Mg6CuSb (space group Amm2), In substituting for Mg (next to 10 Mg and 2 Sb), 8.33% In by r2SCAN → lattice constant a 4.956 Å, lattice constant b 6.225 Å, lattice constant c 11.03 Å, mean distance from the doped site to its 12 nearest neighbours 3.118 Å, change in volume per atom -0.018 %
AuCu2Sn (space group Amm2) by PBE → lattice constant a 4.352 Å, lattice constant b 5.948 Å, lattice constant c 10.24 Å
β-Si₃N₄ (space group P6₃/m, no. 176), C_{N} (site 2 of 2), x_C = 12.5% by PBEsol → lattice constant a 7.653 Å, lattice constant c 2.949 Å, mean distance from the doped site to its 3 nearest neighbours 1.799 Å, change in volume per atom 2.654 %
bridgmanite (MgSiO₃) by LDA → lattice constant a 4.914 Å, lattice constant b 6.874 Å, lattice constant c 4.753 Å, density 4.153 g/cm³, mean distance to the nearest neighbour 1.828 Å, shortest distance between two atoms 1.780 Å; vs observed: a = 4.929, b = 6.897, c = 4.775 Å (diffraction, on the paper's own axes), density 4.11 g/cm³ (perovskite, 298 K)
AgTlTe (space group Pnma, no. 62) by r2SCAN → lattice constant a 8.782 Å, lattice constant b 4.912 Å, lattice constant c 7.929 Å; vs observed: a = 8.754, b = 4.854, c = 7.75 Å (diffraction, on the paper's own axes)
ordered Ga₀.₅Al₀.₅P₀.₅Sb₀.₅ (space group P3m1, no. 156) by PBEsol → lattice constant a 4.088 Å, lattice constant c 6.776 Å, density 4.224 g/cm³, mean distance to the nearest neighbour 2.450 Å, shortest distance between two atoms 2.375 Å
YSeH (space group P-6m2, no. 187), Ca_{Y}, biaxially strained by +0.5% in the ordered crystal's own (0001) plane, 1 out of 8 by PBE → lattice constant a 3.863 Å, lattice constant c 3.912 Å, mean distance from the doped site to its 3 nearest neighbours 2.320 Å, change in volume per atom 0.061 %
InGa₅As₆ (space group P31m, no. 157) by PBEsol → lattice constant a 6.997 Å, lattice constant c 6.654 Å
CaCd₂P₂ (space group P-3m1, no. 164) by PBEsol → lattice constant a 4.245 Å, lattice constant c 6.929 Å; vs observed: a = 4.277, c = 7.031 Å (CaAl2Si2 type, X-ray diffraction)
CdI2-type H₂ZnO₂ by r2SCAN+D3(BJ) → lattice constant a 3.175 Å, lattice constant c 4.532 Å, density 4.172 g/cm³, mean distance to the nearest neighbour 1.191 Å, mean spacing of the layers 4.532 Å; vs observed: a = 3.19, c = 4.65 Å (trigonal C6 type, high-pressure form), density 4 g/cm³ (CdI2 type (C6), high-pressure form, powder, synthesised above 120 kbar at 400 C)
RuPtCu₂Al₄ (space group Cmm2, no. 35) by PBE → lattice constant a 5.130 Å, lattice constant b 8.171 Å, lattice constant c 5.256 Å
TaWSe4 (space group P-6m2) by PBE+D3(BJ) → lattice constant a 3.363 Å, lattice constant c 12.55 Å
WMoS3Se, sheet by r2SCAN → lattice constant a 3.219 Å, lattice constant b 5.567 Å, height between the outermost atoms 3.263 Å
zinc-blende GaP (space group F-43m), Si substituting for Ga, 1 in 16 by PBE → lattice constant a 5.497 Å, mean distance from the doped site to its 4 nearest neighbours 2.301 Å, change in volume per atom -0.234 %
ordered Cd₀.₅Hg₀.₅Te (space group P3m1, no. 156), Ga_{Hg}, sublattice concentration 1/9 by r2SCAN → lattice constant a 4.651 Å, lattice constant c 7.560 Å, mean distance from the doped site to its 4 nearest neighbours 2.710 Å, change in volume per atom -0.117 %
Ge2PBr, sheet by PBE → lattice constant a 3.780 Å, lattice constant b 4.611 Å, height between the outermost atoms 8.652 Å
ordered In₀.₅Al₀.₅Sb (space group P3m1, no. 156) by r2SCAN → lattice constant a 4.487 Å, lattice constant c 7.401 Å
InGaAsSb (space group Cm) by PBEsol → lattice constant a 15.99 Å, lattice constant b 4.295 Å, lattice constant c 7.461 Å, density 5.575 g/cm³, mean distance to the nearest neighbour 2.561 Å, β of the conventional cell 117.5 °
HfTiCSi (space group Pmc2₁, no. 26), S_{C}, sublattice concentration 1/8 by PBE → lattice constant a 3.413 Å, lattice constant b 4.805 Å, lattice constant c 6.635 Å, mean distance from the doped site to its 2 nearest neighbours 2.403 Å, change in volume per atom 2.667 %
GaBP₂ (space group R3m, no. 160), In_{Ga}, sublattice concentration 1/7 by LDA → lattice constant a 3.507 Å, lattice constant c 17.63 Å, mean distance from the doped site to its 4 nearest neighbours 2.396 Å, change in volume per atom 2.030 %
VW₂ (space group Fmmm, no. 69) by PBEsol → lattice constant a 3.098 Å, lattice constant b 4.428 Å, lattice constant c 12.97 Å, density 15.63 g/cm³, mean distance to the nearest neighbour 2.626 Å, shortest distance between two atoms 2.626 Å
SnGe₅ (space group Imm2, no. 44) by PBEsol → lattice constant a 4.117 Å, lattice constant b 12.36 Å, lattice constant c 5.834 Å, density 5.393 g/cm³, mean distance to the nearest neighbour 2.488 Å, shortest distance between two atoms other than H 2.464 Å
TiNbO₄ (space group Cmmm, no. 65) by PBEsol → lattice constant a 6.619 Å, lattice constant b 6.750 Å, lattice constant c 2.957 Å, density 5.148 g/cm³, mean distance to the nearest neighbour 1.984 Å, shortest distance between two atoms 1.972 Å
TiWAl₄ (space group Amm2, no. 38) by PBE → lattice constant a 4.049 Å, lattice constant b 3.853 Å, lattice constant c 11.96 Å, density 6.046 g/cm³, mean distance to the nearest neighbour 2.689 Å, shortest distance between two atoms 2.673 Å
ScAl₃C₃ (space group P6₃/mmc, no. 194) by r2SCAN → lattice constant a 3.346 Å, lattice constant c 16.72 Å; vs observed: a = 3.355, c = 16.776 Å
SnSiGe2 (space group P3m1), In substituting for Sn (site 3 of 3), 1 in 9 by PBEsol → lattice constant a 4.111 Å, lattice constant c 20.29 Å, mean distance from the doped site to its 4 nearest neighbours 2.560 Å, change in volume per atom -0.592 %
ordered Ti₀.₂₅Zr₀.₇₅S₀.₂₅Se₁.₇₅ (space group P3m1, no. 156) by PBE+D3(BJ) → lattice constant a 3.665 Å, lattice constant c 23.75 Å
A15 Nb3Sn (space group Pm-3n), In substituting for Sn, 1 in 8 by r2SCAN → lattice constant a 5.302 Å, mean distance from the doped site to its 12 nearest neighbours 2.975 Å, change in volume per atom 0.032 %
As₄P₃Cl₃ (space group Pc, no. 7), S_{P} (site 1 of 3), sublattice concentration 1/12 by PBE+D3(BJ) → lattice constant a 3.654 Å, lattice constant b 9.827 Å, lattice constant c 13.52 Å, mean distance from the doped site to its 3 nearest neighbours 2.523 Å, change in volume per atom -0.085 %
Ru₂CoNi (space group Pmmm, no. 47) by PBEsol → lattice constant a 2.569 Å, lattice constant b 3.605 Å, lattice constant c 5.128 Å
HfO2 (space group P42/nmc), under +2.25% of biaxial strain in the (001) plane by LDA → lattice constant a 3.607 Å, lattice constant c 5.032 Å
Mg₂TiGeO₆ (space group R3, no. 146), Si_{Ti}, sublattice concentration 1/4 by PBEsol → lattice constant a 4.977 Å, lattice constant c 13.75 Å, mean distance from the doped site to its 6 nearest neighbours 1.828 Å, change in volume per atom -1.634 %